Within MS2, Hf3Mo3Sn2 (R32) (+1.2% biaxial strain in the (11-20) plane) is found to have a density of electronic states g(E) within roughly 0.2 eV on either side of the Fermi level of 0.985 states/eV per atom.
hexagonal niobium diboride was studied in GGA-PBEsol, where its density of electronic states g(E) within roughly 0.2 eV on either side of the Fermi level equals 0.338 states/eV per atom and its ⟨v_F⟩ equals 8.254 10⁵ m/s.
A nanosheet of WTaSe4 (+4.8% uniaxial strain along the shortest lattice vector, other dimensions fixed) was studied in r²SCAN, where its density of electronic states g(E) within roughly 0.2 eV on either side of the Fermi level equals 0.419 states/eV per atom.
rhombohedral NiCo3GeSi3 (R3, No. 146) (+1% equibiaxial strain in (0001)) was studied in revTPSS, where its density of electronic states g(E) within roughly 0.2 eV on either side of the Fermi level equals 0.390 states/eV per atom.
Within GGA-PBEsol, trigonal Ti2S (P-3m1, No. 164) is found to have a density of electronic states g(E) within roughly 0.2 eV on either side of the Fermi level of 0.543 states/eV per atom, a ⟨v_F⟩ of 2.212 10⁵ m/s, a ħω_p (directional average) of 2.217 eV, a Drude plasma frequency for light polarized in the basal plane of 2.028 eV, a Drude plasma frequency for light polarized along c of 2.554 eV and an orientationally averaged ρλ figure of merit of 28.08 10⁻¹⁶ Ω m².
orthorhombic NiTiGe2 (Pmn21, No. 31) was studied in SCAN, where its density of electronic states g(E) within roughly 0.2 eV on either side of the Fermi level equals 0.442 states/eV per atom.
TiNbN2 (P-6m2) was studied in GGA-PBE, where its density of electronic states g(E) within roughly 0.2 eV on either side of the Fermi level equals 0.453 states/eV per atom and its ⟨v_F⟩ equals 3.746 10⁵ m/s.
Experiment gives Fe (Im-3m) a shear modulus of 80.26 GPa (298 K), a Young's modulus of 210 GPa (99% Fe) and a C11 of 234 GPa (bcc, single crystal, 298 K). Within LDA, bcc iron is found to have a density of electronic states g(E) within roughly 0.2 eV on either side of the Fermi level of 0.906 states/eV per atom, a ⟨v_F⟩ of 4.223 10⁵ m/s, a spin polarization P close to the Fermi level of 45.83 %, a polycrystalline shear modulus in the Voigt-Reuss-Hill approximation of 107.8 GPa, a Young's modulus E in the Hill approximation of 281.7 GPa and a single-crystal elastic constant C11 of 347.2 GPa.
Within r²SCAN, L12 yttrium trialuminide (Pm-3m, No. 221) is found to have a density of electronic states g(E) within roughly 0.2 eV on either side of the Fermi level of 0.286 states/eV per atom and a ⟨v_F⟩ of 8.554 10⁵ m/s.
Within GGA-PBEsol, tetragonal vanadium dioxyfluoride (VO2F) (P4/mmm, No. 123) (in the NbO2F lattice) is found to have a density of electronic states g(E) within roughly 0.2 eV on either side of the Fermi level of 0.351 states/eV per atom, a ⟨v_F⟩ of 2.810 10⁵ m/s and a maximum local spin moment of 0.162 μ_B.
rhombohedral Pb3SnSi (R3m, No. 160) was studied in LDA, where its density of electronic states g(E) within roughly 0.2 eV on either side of the Fermi level equals 0.196 states/eV per atom.
K2WAgI6 (Fm-3m) was studied in SCAN, where its density of electronic states g(E) within roughly 0.2 eV on either side of the Fermi level equals 1.082 states/eV per atom.
Ba2NbSnO6 (P4/mmm) (on the lattice of Pb2NbSnO6) was studied in BLYP, where its density of electronic states g(E) within roughly 0.2 eV on either side of the Fermi level equals 0.116 states/eV per atom.
trigonal Ge2SbGaTe5 (P3m1, No. 156) was studied in LDA+SOC, where its density of electronic states g(E) within roughly 0.2 eV on either side of the Fermi level equals 0.324 states/eV per atom.
Experimentally, Pd (Fm-3m) has a shear modulus of 44 GPa (ultrasonic pulse-echo overlap) and a Young's modulus of 121 GPa (isotropic mean value). Within GGA-PBE, hcp Pd (P63/mmc) is found to have a density of electronic states g(E) within roughly 0.2 eV on either side of the Fermi level of 2.459 states/eV per atom, a ⟨v_F⟩ of 2.321 10⁵ m/s, a polycrystalline shear modulus in the Voigt-Reuss-Hill approximation of 37.14 GPa, a Young's modulus E in the Hill approximation of 103.6 GPa, a single-crystal elastic constant C11 of 224.8 GPa and a single-crystal elastic constant C12 of 158.2 GPa.
Within rev-vdW-DF2, SnSiNSb (P3m1) (at 2 GPa) is found to have a density of electronic states g(E) within roughly 0.2 eV on either side of the Fermi level of 0.155 states/eV per atom and a ⟨v_F⟩ of 4.763 10⁵ m/s.
Within r²SCAN, Fe3RhN (Pm-3m) (+1.6% biaxial strain in the (111) plane, other dimensions held) is found to have a density of electronic states g(E) within roughly 0.2 eV on either side of the Fermi level of 0.666 states/eV per atom, a spin polarization P close to the Fermi level of -80.92 % and a maximum local spin moment of 2.969 μ_B.
monoclinic NiPt3Si4 (Pm, No. 6) (+2% equibiaxial strain in (001)) was studied in LAK, where its density of electronic states g(E) within roughly 0.2 eV on either side of the Fermi level equals 0.239 states/eV per atom.
A nanosheet of Ge2PbC3 (under an in-plane biaxial strain of +1.2%) was studied in GGA-PBEsol, where its density of electronic states g(E) within roughly 0.2 eV on either side of the Fermi level equals 0.165 states/eV per atom, its E(ε) − E(0) equals 3.949 meV/atom and its average in-plane stress (tensile positive) equals 4.156 N/m.
Within r²SCAN, orthorhombic PbSr (Cmcm, No. 63) is found to have a density of electronic states g(E) within roughly 0.2 eV on either side of the Fermi level of 0.356 states/eV per atom.
trigonal Pt3Se4Te2 (P-3m1, No. 164) was studied in SCAN (remark: doubtful), where its density of electronic states g(E) within roughly 0.2 eV on either side of the Fermi level equals 0.230 states/eV per atom.
Within GGA-PBE, CuAu-type BiNa is found to have a density of electronic states g(E) within roughly 0.2 eV on either side of the Fermi level of 0.357 states/eV per atom and a ⟨v_F⟩ of 10.62 10⁵ m/s.
Within GGA-PBE, tetragonal Al3C2F (P-4m2, No. 115) is found to have a density of electronic states g(E) within roughly 0.2 eV on either side of the Fermi level of 0.138 states/eV per atom.
Within GGA-PBE, SiTa (I-4m2) is found to have a density of electronic states g(E) within roughly 0.2 eV on either side of the Fermi level of 0.522 states/eV per atom and a ⟨v_F⟩ of 6.412 10⁵ m/s.
hexagonal NbVCP (P-6m2, No. 187) (-1.6% equibiaxial strain in (10-10)) was studied in MS2 (remark: doubtful: the k-mesh, or the interpolation on it, may be too coarse), where its density of electronic states g(E) within roughly 0.2 eV on either side of the Fermi level equals 0.354 states/eV per atom.
SnMoS4 (P-6m2) (on the lattice of TiMoS4) was studied in optB88-vdW, where its density of electronic states g(E) within roughly 0.2 eV on either side of the Fermi level equals 0.165 states/eV per atom.
hexagonal NbTaTe4 (P-6m2, No. 187) (-1% equibiaxial strain in (0001)) was studied in r²SCAN, where its density of electronic states g(E) within roughly 0.2 eV on either side of the Fermi level equals 0.920 states/eV per atom.
Within GGA-PBEsol, Pd2CoNiO4 (P2/m) (-4.5% uniaxial strain along [001]) is found to have a density of electronic states g(E) within roughly 0.2 eV on either side of the Fermi level of 0.512 states/eV per atom, a spin polarization P close to the Fermi level of 55.01 %, a maximum local spin moment of 0.635 μ_B and a σ (uniaxial, tension positive) of -13.97 GPa.
Within LDA, trigonal GeSi3C3Sn (P3m1, No. 156) (at 6 GPa) is found to have a density of electronic states g(E) within roughly 0.2 eV on either side of the Fermi level of 0.172 states/eV per atom.
Ni3Sn2Sb2 (Cm) was studied in GGA-PBEsol, where its density of electronic states g(E) within roughly 0.2 eV on either side of the Fermi level equals 0.411 states/eV per atom.
Within GGA-PBE, tetragonal Cu2GePBi (P4mm, No. 99) is found to have a density of electronic states g(E) within roughly 0.2 eV on either side of the Fermi level of 0.338 states/eV per atom.
rhombohedral CoPtOSe (R3m, No. 160) was studied in GGA-PBE (remark: doubtful), where its density of electronic states g(E) within roughly 0.2 eV on either side of the Fermi level equals 0.450 states/eV per atom.